compound; space group; case; functional; remark; result; measured
MgNiSi; P4/nmm, No. 129; Ni(Mg)^0 defect, calculated in a cell of 48 atoms; HSE12s; -; density of states within about 0.4 eV of the Fermi level 0.385 states/eV per atom; -
Ti3VC2Sb2; P3m1, No. 156; -; PET-OMAD-S (machine-learned potential); -; volume 14.1 Å³/atom; -
In2GaAlAs4; I-42m, No. 121; Si(Ga) defect, 1/5 substitution; GGA-PBEsol; doubtful; substitution energy 1.05 eV; -
HfTi2Bi; P2_1/m, No. 11; -; GGA-PBEsol; -; density of states within about 0.4 eV of the Fermi level 0.772 states/eV per atom; -
TiV5Sb2; P-4m2, No. 115; Vac(V)^0 defect (site 1 of 2), calculated in a cell of 32 atoms; r²SCAN; -; "mean outward shift of the defect site's first shell of neighbours 0.025 Å; largest shift of a host atom 0.081 Å"; -
La2OS2; Ibam, No. 72; -; HSE; -; "theoretical widest gap near the Fermi level 1.948 eV; theoretical gap between filled and empty levels 1.948 eV"; -
(1 0 0)-oriented NiSeO3 surface; Pnma, No. 62; slab thickness = 11.7 Å; BEEF-vdW; not the ground state; net magnetic moment 0.40 μB/atom; -
Cu4In; Imma; -; GGA-PBEsol; -; volume 13.2 Å³/atom; -
BeHgS2; I-42d; Ag substituting for Be, 1 in 8; DD-r2SCANH; doubtful: differences from other cells or methods may come from unequal k-meshes, smearings or other settings; "theoretical widest gap near the Fermi level 1.547 eV; net spin moment of the cell 1 μB; largest spin moment on one atom 0.169 μB"; -
HfV2Ag2; Cmcm; -; r²SCAN; doubtful: the cell and its end members may not have kept one structure; energy of mixing from V3Ag2 and Hf3Ag2 in the I4/mmm structure 15.03 meV/atom; -
SrHfO3; R-3c, No. 167; Sb(Hf) defect, 1/6 substitution; B3PW91; -; "theoretical widest gap near the Fermi level 3.256 eV; theoretical gap between filled and empty levels 1.564 eV; net spin moment of the cell 1 μB; largest spin moment on one atom 0.355 μB"; undoped SrHfO3 (cubic perovskite, Pm-3m): band gap 6.1 eV
(1 1 0)-oriented SrGaBi surface; Pnma, No. 62; slab thickness = 8.4 Å; PBEsol+D3(BJ); -; work function 3.44 eV; -
(0 0 1)-oriented Sc5Co2 surface; C2/c, No. 15; slab thickness = 9.5 Å; r2SCAN+rVV10; -; density of states within about 0.2 eV of the Fermi level 0.962 states/eV per atom; -
(0 0 1)-oriented PbTe2 surface; Pa-3, No. 205; slab thickness = 7.6 Å; HSE; -; theoretical band gap 1.42 eV; -
ScPdSi; P-6m2; (11-20) surface, 6.3 Å film; HSE; -; theoretical band gap 0.00 eV; bulk ScPdSi (Pnma): band gap 0 eV (a metal, no gap)
MgPt2Ni; P4/mmm, No. 123; Ni(Pt)^0 defect, 32-atom host supercell, chemical potentials taken from the elemental phases; r²SCAN; -; formation energy 0.96 eV; -